Calculated properties

Formula & Symmetry & System & Method & Remark & Result & expt. \\
\hline
Pd5 Si1 & Cmcm, orthorhombic & - & HISS & - & D(E) averaged from about 0.4 eV below to about 0.4 eV above E$_{F}$ 0.408 states/eV per atom & - \\
In2 Pt1 Sc1 & Cmcm, orthorhombic & - & OFR2 & - & D(E) averaged from about 0.2 eV below to about 0.2 eV above E$_{F}$ 0.435 states/eV per atom & - \\
Nb2Ru & P-3m1 & (10-10) surface, 11.7 Å film & LDA & - & D(E) averaged from about 0.2 eV below to about 0.2 eV above E$_{F}$ 0.899 states/eV per atom & - \\
Br10 Co1 Y6 & P$\bar{1}$, triclinic & (010) surface, 8.0 Å thick film & r²SCAN & - & theoretical bandgap energy 0.45 eV & - \\
rock-salt tantalum carbide & Fm$\bar{3}$m, cubic & germanium substituting for carbon (Ge$_{C}$), 1 of 27 replaced & optPBE-vdW & - & substitution energy E$_{sub}$ 4.19 eV & - \\
Sb1 Sc4 Te3 & C2/m, monoclinic & iodine substituting for tellurium (I$_{Te}$) (site 1 of 2), 1 of 18 replaced & PBEsol & - & D(E) averaged from about 0.4 eV below to about 0.4 eV above E$_{F}$ 0.681 states/eV per atom & - \\
Pd7 Ti1 & I4/mmm, tetragonal & (100) surface, 5.8 Å thick film & PBEsol & - & surface formation energy 2.06 J/m² & - \\
Bi1 Lu1 O3 & Pnma, orthorhombic & antimony substituting for bismuth (Sb$_{Bi}$), dopant: Sb, 12.5% & HSE06 & - & a 6.156 Å; b 8.276 Å; lattice parameter c 5.666 Å; average distance from the dopant site to its 3 nearest neighbors 2.015 Å; relative change in volume per atom -0.213 % & - \\
Ta1 V2 W3 & P4/mmm, tetragonal & rhenium substituting for tungsten (Re$_{W}$) (next to 8 V and 6 W), 1 of 12 replaced & PBEsol & - & substitution energy E$_{sub}$ -0.68 eV & - \\
lanthanum aluminate & C2/c, monoclinic & - & HSE06 & - & theoretical bandgap energy 6.21 eV & LaAlO3 (R-3c): band gap = 5.6 eV (single crystal, optical measurement) \\
Be1 Cd1 Te3 Zn1 & P3m1, trigonal & (11$\bar{2}$0) surface, 4.3 Å thick film & HSE06 & - & CBM depth below vacuum 2.82 eV & - \\
Co1 Ga1 Mn1 & I4mm, tetragonal & - & PBEsol & - & lowest q = 0 optical phonon frequency ν$_{opt}$ (minus sign if imaginary) 203.8 cm^-1 & - \\
Al12 Mo1 & Im$\bar{3}$, cubic & neutral aluminum antisite on the molybdenum site (Al$_{Mo}$), in the molybdenum-rich limit, using a cell of 52 atoms & PET-OMat-S (machine-learned potential) & - & defect formation enthalpy ΔH$_{f}$ 2.56 eV & - \\
ordered GeGaBiSe$_{0.5}$S$_{0.5}$ & Pm, monoclinic & - & vdW-DF-cx & doubtful: it includes the strain energy of another functional's geometry & energy of mixing ΔE$_{mix}$ (reference states: GeGaBiSe and GeGaBiS, both in space group P3m1) -1.003 meV/atom & - \\
Ag4 Cl5 Na1 & I4/mmm, tetragonal & (100) surface, 7.7 Å thick film & PBEsol & - & surface formation energy 0.33 J/m² & - \\
Al1 Co2 Ta1 & Fm$\bar{3}$m, cubic & tungsten substituting for aluminum (W$_{Al}$), 1 of 8 replaced & OFR2 & doubtful: it includes the strain energy of another functional's geometry & substitution energy E$_{sub}$ 2.33 eV & - \\
niobium diarsenide & C2/m, monoclinic & gallium substituting for arsenic (Ga$_{As}$) (8-fold site), 1 of 24 replaced & r²SCAN+SOC & doubtful: it includes the strain energy of another functional's geometry & substitution energy E$_{sub}$ 1.65 eV & - \\
Co1 Mg1 Ru1 Ta1 & F$\bar{4}$3m, cubic & rhodium substituting for cobalt (Rh$_{Co}$), 1 of 8 replaced & HSE06 & - & substitution energy E$_{sub}$ -1.81 eV & - \\
FeSi2 & P4/mmm & (110) surface, 11.4 Å film & HSE06 & - & D(E) averaged from about 0.2 eV below to about 0.2 eV above E$_{F}$ 0.211 states/eV per atom & - \\
InAlSb2 & R3m & (11-20) surface, 9.0 Å film & PBEsol & - & CBM depth below vacuum 4.04 eV & - \\
In3 Sc2 Zn3 & Pmmm, orthorhombic & niobium substituting for scandium (Nb$_{Sc}$), dopant: Nb, 25% & r²SCAN & - & a 4.226 Å; b 4.238 Å; lattice parameter c 8.397 Å; average distance from the dopant site to its 12 nearest neighbors 2.961 Å; relative change in volume per atom -2.600 % & - \\
Fe1 Mn1 Ni2 & Pmmm, orthorhombic & - & PET-OMat-S (machine-learned potential) & not the ground state; doubtful: it relaxed to a cell whose proportions differ from the given one's by over 8% & modulus of rigidity (Hill average) 60.13 GPa; aggregate Young's modulus Y (VRH) 156.1 GPa; ν$_{H}$ 0.298; longitudinal acoustic velocity (polycrystalline average) 5.085 km s⁻¹; S-wave velocity of the polycrystalline material 2.727 km s⁻¹; θ$_{D}$^el 399.2 K & - \\
Co1 Ta6 W5 & Immm, orthorhombic & - & PBEsol & - & D(E) averaged from about 0.4 eV below to about 0.4 eV above E$_{F}$ 0.643 states/eV per atom; modulus of rigidity (Hill average) 105.9 GPa; aggregate Young's modulus Y (VRH) 279.5 GPa; highest Gamma-point phonon wavenumber of the calculated cell 206.6 cm^-1; ν$_{H}$ 0.319; longitudinal acoustic velocity (polycrystalline average) 4.746 km s⁻¹ & - \\
Al1 Ca1 Pt1 Sr1 & R3m, rhombohedral & (11$\bar{2}$0) surface, 12.9 Å thick film & PBEsol+SOC & - & work function φ 3.10 eV & - \\